{"formula": "TaAlB", "sg": "Cmcm, orthorhombic", "xc": "r2SCAN meta-GGA", "bulk modulus [GPa]": 207}
{"formula": "phi-AgIn2", "sg": "I4/mcm", "xc": "r2SCAN meta-GGA", "bulk modulus [GPa]": 61}
{"formula": "TaCo₄Ga₃", "sg": "I4/mmm, tetragonal", "xc": "r2SCAN meta-GGA", "bulk modulus [GPa]": 199}
{"formula": "Ti₄Ta₂C₅", "sg": "C2/m, monoclinic", "xc": "r2SCAN meta-GGA", "bulk modulus [GPa]": 231}
{"formula": "Sr₃Lu₄O₉", "sg": "R32, rhombohedral", "xc": "r2SCAN meta-GGA", "bulk modulus [GPa]": 126}
{"formula": "La2Ni2Si", "sg": "Immm", "xc": "r2SCAN meta-GGA", "bulk modulus [GPa]": 71}
{"formula": "MnFeGa", "sg": "P6₃/mmc, hexagonal", "xc": "r2SCAN meta-GGA", "bulk modulus [GPa]": 147}
{"formula": "Y₃ZrN₄", "sg": "Cmmm, orthorhombic", "xc": "r2SCAN meta-GGA", "bulk modulus [GPa]": 193}
{"formula": "α-RbN3", "sg": "I4/mcm", "xc": "r²SCAN+rVV10", "bulk modulus [GPa]": 24, "expt.": "bulk modulus 18.4 GPa (295 K, in-situ high-pressure X-ray diffraction)"}
{"formula": "Mn₂FeGe₃", "sg": "Cmmm, orthorhombic", "xc": "r2SCAN meta-GGA", "bulk modulus [GPa]": 128}
{"formula": "BaTaO₃", "sg": "Pm-3m, cubic", "xc": "DFT (PBEsol)", "bulk modulus [GPa]": 196}
{"formula": "Ti₅Te₄", "sg": "I4/m, tetragonal", "xc": "r²SCAN+rVV10", "bulk modulus [GPa]": 35}
{"formula": "Fe₂MnSi", "sg": "Fm-3m, cubic", "xc": "r2SCAN meta-GGA", "bulk modulus [GPa]": 223}
{"formula": "Na₂Sr₆Ni", "sg": "Fm-3m, cubic", "xc": "r2SCAN meta-GGA", "bulk modulus [GPa]": 13}
{"formula": "EuIr₂As₂", "sg": "P4/nmm, tetragonal", "xc": "r2SCAN meta-GGA", "bulk modulus [GPa]": 152}
{"formula": "Rb₂HfTe₃O₁₂", "sg": "R-3m, rhombohedral", "xc": "r2SCAN meta-GGA", "bulk modulus [GPa]": 119}